Simulation summary

Crystal	Space group	System	Theory	Result	expt.
silver cobalt iridium fluoride (AgCoIrF₆)	P3̄1c	-	r2SCAN+U	electric field gradient V_zz at Ag -2.25 ×10²¹ V/m²; quadrupole asymmetry parameter for silver 0.00; electric field gradient V_zz at Co 9.81 ×10²¹ V/m²; quadrupole asymmetry parameter for cobalt 0.00; Co quadrupolar coupling magnitude 99.6 MHz; position of the highest-frequency peak in the cobalt NQR spectrum 21.3 MHz	-
intermetallic Sc₂Ru₃Ga₃	Pmmm	-	r2SCAN	λ at the reflectance dip 510 nm; reflectance at the dip 45 %	-
C14 LaOs₂	-	-	r2SCAN	volume 19.2 Å³/atom	LaOs2 (Fd-3m): volume = 19.29 Å³/atom (diffraction)
rubidium iron hafnium sulfide (RbFeHfS₃)	P1̄	-	r2SCAN	4p orbital population per Rb atom (occupied states) 6.0; centre of gravity of the occupied Rb 4p states with respect to the top of the valence band -11.94 eV; 3d orbital population per Fe atom (occupied states) 6.6; centre of gravity of the occupied Fe 3d states with respect to the top of the valence band -2.61 eV; 5d orbital population per Hf atom (occupied states) 2.8; 3p orbital population per S atom (occupied states) 4.8	-
silver tin selenide (AgSn₂Se₄)	I4̄	-	r2SCAN+rVV10	imaginary part of the dielectric constant due to interband transitions at 3 eV 5.3; imaginary part of the dielectric constant due to interband transitions at 5 eV 9.6	-
C8H8N6O12	P-1	-	r2SCAN+rVV10	2p orbital population per C atom (occupied states) 2.3; centre of gravity of the occupied C 2p states with respect to the top of the valence band -4.83 eV; 1s orbital population per H atom (occupied states) 0.7; centre of gravity of the occupied H 1s states with respect to the top of the valence band -4.21 eV; 2p orbital population per O atom (occupied states) 4.3; centre of gravity of the occupied O 2p states with respect to the top of the valence band -3.57 eV	-
intermetallic Sr₆RhAg	P3̄1c	-	r2SCAN	calculated band-gap energy 0.00 eV	-
intermetallic Sc₂MnGa₃	P6₃/mmc	-	r2SCAN	volume 17.1 Å³/atom	-
intermetallic ScPd₂Cu	P4/mmm	-	r2SCAN	worst-axis resistivity scaling figure of merit ρ_0 × λ 43.6 ×10⁻¹⁶ Ω m²	-
TaPd12Sn3	P4/mmm	-	r2SCAN	imaginary part of the dielectric constant due to interband transitions at 0.5 eV 43; imaginary part of the dielectric constant due to interband transitions at 0.75 eV 32; imaginary part of the dielectric constant due to interband transitions at 1 eV 39; imaginary part of the dielectric constant due to interband transitions at 1.25 eV 55; imaginary part of the dielectric constant due to interband transitions at 1.5 eV 46; imaginary part of the dielectric constant due to interband transitions at 2 eV 36	-
silver gold fluoride (Ag₂AuF₆)	P2₁/c	-	HSE06	largest magnitude of the magnetisation integrated over one Ag-centred atomic sphere 0.32 Bohr magnetons; largest magnitude of the magnetisation integrated over one F-centred atomic sphere 0.15 Bohr magnetons	-
ordered Ba₀.₂₅Sr₀.₇₅Zn	P4/mmm	-	r2SCAN	real part of the relative permittivity at 633 nm -7.9; ε″(633 nm) 12	-
BaC₂O₄·H₂O	C2/m	-	r2SCAN	average QTAIM atomic volume of Ba 23.5 Å3; average QTAIM atomic volume of H 2.2 Å3; average QTAIM atomic volume of C 4.7 Å3; average QTAIM atomic volume of O 16.0 Å3	-
Ba(NO₂)₂·H₂O	P6₅	-	r2SCAN	formation energy -1.12 eV atom⁻¹	formation enthalpy = -1065 kJ/mol for Ba(NO2)2(H2O) (298.15 K)
Ba4SbAsO	I4mm	-	r2SCAN+rVV10	mean net atomic charge of Ba from Bader analysis 1.33 e; mean net atomic charge of Sb from Bader analysis -1.93 e; mean net atomic charge of As from Bader analysis -1.91 e; mean net atomic charge of O from Bader analysis -1.47 e	-
intermetallic MgZr₃Pd₄	I4/mmm	-	r2SCAN	electric field gradient V_zz at Mg 0.31 ×10²¹ V/m²; quadrupole asymmetry parameter for magnesium 0.00; Mg quadrupolar coupling magnitude 1.51 MHz; position of the highest-frequency peak in the magnesium NQR spectrum 0.454 MHz; electric field gradient V_zz at Pd 1.15 ×10²¹ V/m²; quadrupole asymmetry parameter for palladium 0.80	-
rubidium strontium uranium telluride (Rb₃Sr₂UTe₆)	C2/m	-	r2SCAN+rVV10	energy above hull (E_hull) 0.0 meV atom⁻¹; cohesive energy E_c 3.75 eV atom⁻¹; density 4.98 g cm⁻³; ΔH_f (incl. SOC) -1.470 eV atom⁻¹	-
Bi2MnTiO6	R3	-	r2SCAN+U	formation energy -2.09 eV atom⁻¹	-
intermetallic Ta₂NbIr	P4₂/mmc	Ir-193 Mossbauer data	r2SCAN	Ir Mössbauer isomer shift with respect to iridium metal 1.47 mm/s	-
V2CrMn	P4/mmm	-	r2SCAN	imaginary part of the dielectric constant due to interband transitions at 3 eV 33; imaginary part of the dielectric constant due to interband transitions at 5 eV 11	-
TlPuO₂(CO₃)	P6₃/mmc	-	r2SCAN	calculated minimum direct band gap 2.15 eV; calculated band gap in the presence of spin-orbit coupling 1.69 eV	-
Sr2AuSn	P4/mmm	-	r2SCAN	average QTAIM atomic volume of Sr 20.4 Å3; average QTAIM atomic volume of Au 38.0 Å3; average QTAIM atomic volume of Sn 43.5 Å3	-
sodium cobalt fluoride (NaCoF₄)	P2₁/c	-	HSE06	calculated minimum direct band gap 4.43 eV	-
chromium manganese gallium carbide (Cr₄Mn₂Ga₃C₃)	C2/c	-	r2SCAN	4p orbital population per Ga atom (occupied states) 2.2; occupied Ga 4p band center relative to the Fermi level -3.81 eV; 2p orbital population per C atom (occupied states) 3.3; occupied C 2p band center relative to the Fermi level -4.54 eV	-